First-principles data

- LiMg7 (P-6m2): MEAM (force field) (remark: without LO-TO splitting) highest-frequency Γ mode without LO–TO splitting 246 cm-1
- Zr₂TiSiO₈ (#35): MACE-MPA-0 (machine-learned potential) (remark: without LO-TO splitting) highest-frequency Γ mode without LO–TO splitting 787 cm-1
- Sr2PdO3 (Immm), +3.6% biaxial strain in the (001) plane, other dimensions held: PET-OMat-S (machine-learned potential) (remark: without LO-TO splitting) highest-frequency Γ mode without LO–TO splitting 508 cm-1
- rhombohedral Sb (#166), biaxially strained by -2.4% in the (0001) plane: PET-OMat-S (machine-learned potential) (remark: without LO-TO splitting) highest-frequency Γ mode without LO–TO splitting 155 cm-1 [experiment: unstrained Sb (R-3m): highest zone-centre phonon 155.8 cm⁻¹ (single crystal, 7 K, femtosecond pump-probe reflectivity)]
- Ba₃Sc₂S₆ (#139): PET-OMAD-S (machine-learned potential) (remark: without LO-TO splitting) highest-frequency Γ mode without LO–TO splitting 398 cm-1
- NaAlSi (#129), biaxially strained by +1% in the (110) plane: GGA-PBE (remark: without LO-TO splitting) highest-frequency Γ mode without LO–TO splitting 391 cm-1
- Ag2TaNbO6 (R3): MACE-MPA-0 (machine-learned potential) (remark: without LO-TO splitting) highest-frequency Γ mode without LO–TO splitting 868 cm-1
- Li₆SbBi (#166): PET-OMAD-S+D3(BJ) (machine-learned potential) (remark: without LO-TO splitting) highest-frequency Γ mode without LO–TO splitting 431 cm-1
- ε-FeSi (P213), -4.5% uniaxial strain along [111], other dimensions held: GGA-PBEsol (remark: without LO-TO splitting) highest-frequency Γ mode without LO–TO splitting 534 cm-1 [experiment: unstrained FeSi (cubic B20, P213): highest zone-centre phonon 436 cm⁻¹ (Raman scattering)]
- LaCuOSe (#129), biaxially strained by -1% in the (110) plane: GGA-PBEsol (remark: without LO-TO splitting) highest-frequency Γ mode without LO–TO splitting 450 cm-1
- AgSbS2 (R-3m): MACE-MPA-0 (machine-learned potential) (remark: without LO-TO splitting) highest-frequency Γ mode without LO–TO splitting 231 cm-1
- tetragonal AgI, biaxially strained by +3% in the (001) plane: optB88-vdW (remark: without LO-TO splitting) highest-frequency Γ mode without LO–TO splitting 110 cm-1 [experiment: AgI (P63mc): highest zone-centre phonon 112 cm⁻¹ (nanostructure, Raman scattering)]
- RuSi2 (Fm-3m), on the lattice of CoSi2: r²SCAN (remark: without LO-TO splitting) highest-frequency Γ mode without LO–TO splitting 400 cm-1
- NiSi2 (Fm-3m): PET-MAD-S 1.6 (machine-learned potential) (remark: without LO-TO splitting) highest-frequency Γ mode without LO–TO splitting 329 cm-1
- Rb₂AgInF₆ (#225), keeping the Cs₂AgInF₆ lattice: GGA-PBEsol (remark: without LO-TO splitting) highest-frequency Γ mode without LO–TO splitting 473 cm-1
- Ga₄Al₄N₇As (#6): PET-OMat-S (machine-learned potential) (remark: without LO-TO splitting) highest-frequency Γ mode without LO–TO splitting 755 cm-1
- AuCu₆ (#166): PET-OMat-S (machine-learned potential) (remark: without LO-TO splitting) highest-frequency Γ mode without LO–TO splitting 247 cm-1
- wurtzite MgO (#186), biaxially strained by -1.5% in the (112̄0) plane: MACE-MPA-0 (machine-learned potential) (remark: without LO-TO splitting) highest-frequency Γ mode without LO–TO splitting 519 cm-1 [experiment: unstrained MgO (rocksalt, Fm-3m): highest zone-centre phonon 396 cm⁻¹ (single crystal, 300 K, infrared spectroscopic ellipsometry)]
- LiPZr₂O₆ (#123): MACE-MPA-0 (machine-learned potential) (remark: without LO-TO splitting) highest-frequency Γ mode without LO–TO splitting 763 cm-1
- HfO2 (P42/nmc), +4.5% shear strain between [100] and [001]: GGA-PBE (remark: without LO-TO splitting) highest-frequency Γ mode without LO–TO splitting 664 cm-1 [experiment: unstrained HfO2 (P21/c): highest zone-centre phonon 773 cm⁻¹ (Raman scattering)]
- In₃Ga₂PAs₄ (#160): GFN1-xTB (tight binding) (remark: without LO-TO splitting) highest-frequency Γ mode without LO–TO splitting 361 cm-1
- RbInTe₂ (#140): PET-MAD-S 1.6 (machine-learned potential) (remark: without LO-TO splitting) highest-frequency Γ mode without LO–TO splitting 185 cm-1
- tetragonal YOCl (#129), +3.38% shear deformation between [001] and [100]: DFT-LDA (remark: without LO-TO splitting) highest-frequency Γ mode without LO–TO splitting 537 cm-1
- ordered Sn₀.₁Si₀.₄Ge₀.₅ (#160): PET-OMat-S (machine-learned potential) (remark: without LO-TO splitting) highest-frequency Γ mode without LO–TO splitting 390 cm-1
- ordered NiGe₀.₂₅Si₀.₇₅ (#4): MACE-MPA-0 (machine-learned potential) (remark: without LO-TO splitting) highest-frequency Γ mode without LO–TO splitting 366 cm-1
- PbSiCSn (#25): PET-OMat-S (machine-learned potential) (remark: without LO-TO splitting) highest-frequency Γ mode without LO–TO splitting 847 cm-1
- ordered GaP₀.₅As₀.₅ (#115), keeping the In₂PAs lattice: GGA-PBEsol (remark: without LO-TO splitting) highest-frequency Γ mode without LO–TO splitting 248 cm-1
- fluorite-type CoSi₂, biaxially strained by +1.6% in the (110) plane: GFN1-xTB (tight binding) (remark: without LO-TO splitting) highest-frequency Γ mode without LO–TO splitting 329 cm-1
- ordered In₀.₅Ga₀.₅Te (#160): PBE+D4 (remark: without LO-TO splitting) highest-frequency Γ mode without LO–TO splitting 248 cm-1
- cuprite Cu₂O, biaxially strained by +2.4% in the (111) plane: PET-OMAD-S (machine-learned potential) (remark: without LO-TO splitting) highest-frequency Γ mode without LO–TO splitting 658 cm-1 [experiment: unstrained Cu2O (cuprite, Pn-3m): highest zone-centre phonon 605 cm⁻¹ (single crystal, infrared reflectance with Kramers-Kronig transformation)]
- TiSiCSn (Pmm2): PET-OMat-S (machine-learned potential) (remark: without LO-TO splitting) highest-frequency Γ mode without LO–TO splitting 797 cm-1
- AuInSn₂ (#164): PET-MAD-S 1.6 (machine-learned potential) (remark: without LO-TO splitting) highest-frequency Γ mode without LO–TO splitting 138 cm-1